Calculated properties

crystal, symmetry, system, observed, method, remark, result
Ga3Al2P5, #44, -, -, GGA-PBEsol, -, density ρ 3.426 g/cm3; avg. NN distance rNN 2.358 angstrom; lattice parameter along the a axis 3.858 angstrom; unit-cell parameter b 19.28 angstrom; c-axis length 5.447 angstrom; P-site bond length averaged over the 4 nearest neighbours 2.361 angstrom
W2MoS6, -, sheet, -, GGA-PBEsol, -, conduction band minimum below the vacuum level 3.95 eV
Sr2NbTiO6, #123, (001) plane strained biaxially by -1.5%, -, GGA-PBEsol, -, out-of-plane strain normal to (001) 0.834 %
tetragonal BaO2, #139, "+1.8% shear, axes [001] and [100]", "unstrained BaO2 (I4/mmm): refractive index = 1.775 (at 589 nm, middle principal value)", GGA-PBE, -, "lowest zone-centre optic mode frequency (negative when imaginary) 130.4 1/cm; relative permittivity εr (electronic contribution, averaged over directions) 3.529; n∞ (orientational average) 1.879"
Zr, #72, -, -, AM05, doubtful: it includes the strain energy of another functional's geometry, E − E_bcc -50.06 meV atom⁻¹
HfTi3O8, Cmmm, -, -, r²SCAN, -, hole conductivity effective mass (directional harmonic mean) 2.267 m₀
Ti2SeTe3, #156, -, -, LDA (VWN), -, electronic density of states at the Fermi level N(EF) 0.432 states/eV per atom
ZnSiO3, #72, input structure in space group C2/c, ZnSiO3 (C2/c): volume = 11.05 Å³/atom (diffraction), SevenNet-0 (machine-learned potential), -, V/N 14.4 A^3/atom